Simulation summary

Cr3P (space group I-42m) was studied in PET-OMat-S (machine-learned potential), where its stiffness matrix element C44 equals 106.6 GPa.
GaP (space group R-3m, rhombohedral) was studied in CHGNet 0.3.0 (machine-learned potential), where its stiffness matrix element C44 equals 12.78 GPa, its ν (Hill average) equals 0.372, its empirical-model Hv equals 2.490 GPa, its longitudinal wave velocity of the polycrystalline aggregate equals 4.504 km/s, its transverse elastic wave velocity in the polycrystal equals 2.035 km/s and its Debye temperature from elastic wave velocities equals 247.7 K. In experiments on GaP (F-43m), the Poisson's ratio is 0.305 (298 K), the longitudinal speed of sound is 6.3 km/s and the transverse speed of sound is 3.75 km/s. In experiments on GaP (zincblende, F-43m), the Vickers hardness is 960 kgf/mm², or 9.41 GPa (single crystal, microhardness, square-based pyramid) and the Debye temperature is 456 K.
Within MACE-MPA-0 (machine-learned potential), MgZnSe2 (space group P3m1) is found to have a stiffness matrix element C44 of 17.48 GPa.
ZnSe (space group P63mc) (on the lattice of ZnS) was studied in PET-MAD-S 1.6 (machine-learned potential), where its stiffness matrix element C44 equals 20.46 GPa.
Within PET-MAD-S 1.6 (machine-learned potential), rutile WO2 is found to have a stiffness matrix element C44 of 156.6 GPa and a ν (Hill average) of 0.267.
Within DFT (LDA), NbN (space group Fm-3m) is found to have a stiffness matrix element C44 of 83.14 GPa, a ν (Hill average) of 0.320, a longitudinal wave velocity of the polycrystalline aggregate of 7.962 km/s, a transverse elastic wave velocity in the polycrystal of 4.094 km/s and a Debye temperature from elastic wave velocities of 626.6 K. Experiment gives it a C44 of 117 GPa (295 K, neutron scattering), a Poisson's ratio of 0.26 (sound velocity) and a Debye temperature of 363 K (calorimetric, heat capacity). Experiment gives NbN (hexagonal epsilon-NbN, P63/mmc) a longitudinal speed of sound of 8.77 km/s (ceramic, 300 K, ultrasonic interferometry) and a transverse speed of sound of 4.91 km/s (ceramic, 300 K, ultrasonic interferometry).
Sc2InAl2N5 (space group R3m, rhombohedral) was studied in MACE-MPA-0+D3(BJ) (machine-learned potential), where its stiffness matrix element C44 equals 125.5 GPa, its ν (Hill average) equals 0.249, its longitudinal wave velocity of the polycrystalline aggregate equals 8.697 km/s, its transverse elastic wave velocity in the polycrystal equals 5.029 km/s and its Debye temperature from elastic wave velocities equals 762.7 K.
Within PET-OMat-S (machine-learned potential), PbSi4C5 (space group I-4, tetragonal) is found to have a stiffness matrix element C44 of 188.6 GPa, a ν (Hill average) of 0.183, a longitudinal wave velocity of the polycrystalline aggregate of 8.307 km/s, a transverse elastic wave velocity in the polycrystal of 5.175 km/s and a Debye temperature from elastic wave velocities of 746.8 K.
Within PET-OMat-S (machine-learned potential), Mn3S2Se (space group I-4m2) (remark: not the ground state) is found to have a stiffness matrix element C44 of 26.02 GPa, a ν (Hill average) of 0.339, a longitudinal wave velocity of the polycrystalline aggregate of 4.599 km/s, a transverse elastic wave velocity in the polycrystal of 2.272 km/s and a Debye temperature from elastic wave velocities of 264.5 K.
rock-salt ZrN (space group Fm-3m) was studied in DFT-PBE, where its stiffness matrix element C44 equals 118.7 GPa, its ν (Hill average) equals 0.251, its longitudinal wave velocity of the polycrystalline aggregate equals 7.910 km/s, its transverse elastic wave velocity in the polycrystal equals 4.560 km/s and its Debye temperature from elastic wave velocities equals 657.6 K. Experiment gives it a C44 of 138 GPa (rock salt), a Poisson's ratio of 0.25 and a Debye temperature of 515 K (calorimetric).
Within SevenNet-l3i5+D3(BJ) (machine-learned potential), PCl3 (space group P63) is found to have a stiffness matrix element C44 of 2.92 GPa and a ν (Hill average) of 0.317.
Within MACE-MPA-0 (machine-learned potential), VMoAs2 (space group P-6m2, hexagonal) is found to have a stiffness matrix element C44 of 40.40 GPa.